Simulation summary

With PBEsol, we obtain for cubic perovskite SrTaO3 ((110)-plane biaxial strain: +4.5%, cell clamped out of plane) a density of states within about 0.2 eV of the Fermi energy of 0.255 states/eV per atom, an energy relative to the unstrained structure of 64.52 meV/atom and a ⟨σ∥⟩ (tension positive) of 15.96 GPa. Calculations on hexagonal AsSb (space group P6_3mc, no. 186) with rev-vdW-DF2 yield a density of states within about 0.2 eV of the Fermi energy of 0.370 states/eV per atom, an average vF of 3.731 10⁵ m/s and a total energy with respect to the C2/m structure of 189.8 meV/atom. Calculations on tetragonal Mn5ZnGa4 (space group P4/mmm, no. 123) (+1.6% equibiaxial strain in (001)) with PBEsol (remark: doubtful) yield an energy relative to the unstrained structure of 3.639 meV/atom. With HSE06, we obtain for Ni4Cu5Sn3 (space group P3m1) (+0.5% biaxial strain in the (11-20) plane) a volume per atom of 14 Å³ per atom. With rVV10, we obtain for monoclinic C2H10N2OSe3W (space group P2_1/c, no. 14) (in the C2H10N2OS3W lattice) (remark: doubtful) a directionally averaged hole effective mass (harmonic mean) of 2.303 m₀. Calculations on SrCaAsN (space group Cmcm) with optB88-vdW (remark: doubtful: it includes the strain energy of another functional's geometry) yield a heat of formation of -0.9 eV per atom. Calculations on orthorhombic W2Ru5Ni (space group Amm2, no. 38) (-2% equibiaxial strain in (001)) with r²SCAN+SOC yield a density of states within about 0.2 eV of the Fermi energy of 0.616 states/eV per atom. Calculations on monoclinic Li5Al2 (space group C2/c, no. 15) with r2SCAN yield a heat of formation of -0.1 eV per atom. With sX-LDA, we obtain for orthorhombic WGeO4 (space group Pnna, no. 52) ((001)-plane biaxial strain: +2%, cell clamped out of plane) a computed Eg (direct) of 1.802 eV. With EAM (force field), we obtain for Fe2Pd5Ni3 (space group C2/m) a G_VRH of 45.64 GPa, an aggregate Young's modulus Y (VRH) of 125.5 GPa, a Poisson's ratio from the Hill-averaged bulk and shear moduli of 0.375, a polycrystalline longitudinal sound velocity of 4.705 km s⁻¹, a transverse acoustic velocity vT in polycrystalline form of 2.105 km s⁻¹ and an elastic-constant Debye temperature TD of 299.0 K. Calculations on a 2D sheet of aluminum oxide chloride (in the VOCl lattice) with PBEsol yield an ionization potential (IP) of 8.1 eV. With AM05, we obtain for tetragonal NaBe4As3 (space group P4/mmm, no. 123) a heat of formation of -0.2 eV per atom. Calculations on Cs2AgBiBr6 (space group Fm-3m) (+3% biaxial strain in the (111) plane) with PBEsol+D3(BJ) yield a volume per atom of 34 Å³ per atom. With PBEsol+DMFT, we obtain for TaCrNb2C4 (space group C2/m) a largest persistent d-electron local moment in the paramagnet of 1.171 Bohr magnetons, a maximum instantaneous local moment of a d shell of 2.196 Bohr magnetons and a quasiparticle mass renormalization of 2.075. Calculations on NbMnNi2 (space group I4/mmm) with PBEsol yield a B0 of 210 GPa. Calculations on tetragonal Ti3Ru2Ir (space group I4/mmm, no. 139) ((001)-plane biaxial strain: +2.4%, cell clamped out of plane) with r2SCAN yield a ⟨dNN⟩ of 2.700 angstrom, a distance from titanium to the closest atom in its first coordination shell of 2.696 angstrom and a distance from titanium to the furthest atom in its first coordination sphere of 3.151 angstrom. In experiments on CaCo2As2 (I4/mmm), c = 10.273 Å (ThCr2Si2-type collapsed tetragonal, x-ray diffraction). Calculations on tetragonal CaCo2As2 (space group I4/mmm, no. 139) with PBEsol yield a D_calc of 6.480 g/cm³, a ⟨dNN⟩ of 2.460 angstrom, an a-axis lattice constant of 3.954 angstrom, a lattice parameter c of 10.09 angstrom and an average distance from the Ca site to its 16 nearest neighbors of 3.155 angstrom. Calculations on tetragonal CoNi12Ga3 (space group P4/mmm, no. 123) with PBEsol yield a density of states within about 0.4 eV of the Fermi energy of 1.055 states/eV per atom, a DOS spin polarization near EF of -36.45 % and a maximum local spin moment of 1.784 Bohr magnetons. Calculations on rhombohedral HgAlBSnO6 (space group R3, no. 146) with PBEsol yield an electron effective mass m* of 0.31 m₀. With rev-vdW-DF2, we obtain for triclinic silver(II) triflate (space group P-1, no. 2) a heat of formation of -1.3 eV per atom. With PET-OMat-S (machine-learned potential), we obtain for hexagonal Al4SnC2Se (space group P-6m2, no. 187) a lowest q = 0 optical phonon frequency ν_opt (minus sign if imaginary) of 43.25 cm^-1. With r²SCAN+D3(BJ), we obtain for HfTa2Pt2S10 (space group C2/m) (+3% biaxial strain in the (001) plane) a volume per atom of 21 Å³ per atom. Calculations on Mn3Cr5Fe3Si5 (space group R3m) (+1.5% biaxial strain in the (0001) plane) with r2SCAN (remark: doubtful) yield a lattice strain perpendicular to the (0001) planes of -0.597 %. Calculations on Ir2Co5 (space group R-3m) with PET-OMat-S (machine-learned potential) yield a B0 of 215 GPa. Calculations on cubic Mg2NiLi (space group Fm-3m, no. 225) with PBEsol yield a density of states within about 0.2 eV of the Fermi energy of 0.477 states/eV per atom, an average vF of 6.528 10⁵ m/s, a G_VRH of 32.75 GPa, an aggregate Young's modulus Y (VRH) of 82.53 GPa, an elastic stiffness coefficient c11 of 83.87 GPa and an elastic stiffness coefficient c12 of 43.99 GPa. Calculations on trigonal bismuth monosulfide (space group P-3m1, no. 164) with rev-vdW-DF2 (remark: doubtful) yield a density of states within about 0.4 eV of the Fermi energy of 0.163 states/eV per atom. In experiments on FeNi (P4/mmm) at ambient pressure, the volume is 11.49 Å³/atom (diffraction). Calculations on tetrataenite (FeNi) (under an applied pressure of 4 GPa) with EAM (force field) yield a volume per atom of 10 Å³ per atom. With HSE06, we obtain for monoclinic Mg4Zn3CdTe8 (space group C2, no. 5) a heat of formation of -0.8 eV per atom. Measurements on C16H8N2 (P-1) find a volume of 10.40 Å³/atom (293 K, diffraction). With r²SCAN+D3(BJ), we obtain for C16H8N2 (space group P-1) a volume per atom of 10 Å³ per atom. With HSE06, we obtain for monoclinic Sn3Si2GeN8 (space group Cm, no. 8) (under an applied pressure of 10 GPa) an electron effective mass m* of 0.32 m₀. Calculations on trigonal Mn2FeNi9 (space group P-3m1, no. 164) with rVV10 yield a computed band gap Eg of 0.0 eV. With MACE-MPA-0 (machine-learned potential), we obtain for trigonal HfZrCr4 (space group P-3m1, no. 164) (remark: without LO-TO splitting) a highest-frequency Γ mode without LO–TO splitting of 283 cm^-1.